SrCo2O4 (space group Pnma) was studied in DFT-PBEsol, where its bulk modulus K equals 195 GPa.
Within DFT (r2SCAN), tetragonal Hf$_{9}$CdSn$_{2}$ (space group P4/mmm, no. 123) is found to have a bulk modulus K of 112 GPa.
Within DFT (r2SCAN), tetragonal CaGeN$_{2}$ (space group I-42d, no. 122) is found to have a bulk modulus K of 126 GPa.
tetragonal Ti$_{2}$ReCo$_{2}$Be (space group P4/mmm, no. 123) was studied in DFT-PBEsol, where its bulk modulus K equals 212 GPa.
Within DFT (r2SCAN), TiNbNH (space group P3m1) is found to have a bulk modulus K of 217 GPa.
Within vdW-DF-cx, MgNb2N2 (space group R-3m) (no spin) is found to have a bulk modulus K of 213 GPa.
Within DFT (r2SCAN), tetragonal Mn$_{5}$Co$_{4}$B$_{2}$ (space group I4$_{1}$/amd, no. 141) is found to have a bulk modulus K of 195 GPa.
monoclinic Lu$_{2}$HfTi$_{3}$Ga$_{3}$N$_{3}$ (space group Cm, no. 8) was studied in DFT (r2SCAN), where its bulk modulus K equals 142 GPa.
Within DFT-PBEsol, Sr4PbTi3O12 (space group P21) is found to have a bulk modulus K of 143 GPa.
Within DFT (r2SCAN), orthorhombic TiNi$_{9}$Ge$_{2}$ (space group Cmmm, no. 65) is found to have a bulk modulus K of 215 GPa.
orthorhombic DyScRu$_{4}$Si$_{2}$C$_{2}$ (space group Amm2, no. 38) was studied in DFT (r2SCAN), where its bulk modulus K equals 199 GPa.
Zr2W3Al (space group P63/mmc) was studied in DFT (r2SCAN), where its bulk modulus K equals 190 GPa.
Sc5Co2Bi (space group P4/mmm) was studied in DFT (r2SCAN), where its bulk modulus K equals 72 GPa.
orthorhombic Cd$_{3}$TeS$_{2}$ (space group Fdd2, no. 43) was studied in r2SCAN+rVV10, where its bulk modulus K equals 55 GPa.
tetragonal Hf$_{9}$HgSn$_{2}$ (space group P4/mmm, no. 123) was studied in DFT (r2SCAN), where its bulk modulus K equals 116 GPa.
V3CrB2 (space group Amm2) was studied in DFT (r2SCAN), where its bulk modulus K equals 220 GPa.
Within DFT (r2SCAN), tetragonal YPaC$_{3}$ (space group P4/mmm, no. 123) is found to have a bulk modulus K of 146 GPa.
Within DFT (r2SCAN), cubic HfTaC$_{2}$ (space group Fd-3m, no. 227) is found to have a bulk modulus K of 294 GPa.
Within DFT (r2SCAN), double perovskite NaCa$_{2}$IO$_{6}$ is found to have a bulk modulus K of 88 GPa.
theta-CuAl$_{2}$ (space group I4/mcm, no. 140) was studied in DFT (r2SCAN), where its bulk modulus K equals 115 GPa. Experiment gives it a bulk modulus of 117 GPa (powder, equation of state fit).
Within DFT (r2SCAN), TaRu4Al3 (space group P4/mmm) is found to have a bulk modulus K of 239 GPa.
Rh3InSn (space group R-3m) was studied in DFT (r2SCAN), where its bulk modulus K equals 148 GPa.
Within DFT (r2SCAN), rhombohedral CaHf$_{3}$N$_{4}$ (space group R-3m, no. 166) is found to have a bulk modulus K of 225 GPa.
orthorhombic TaMoNiB$_{2}$ (space group Imm2, no. 44) was studied in DFT (r2SCAN), where its bulk modulus K equals 302 GPa.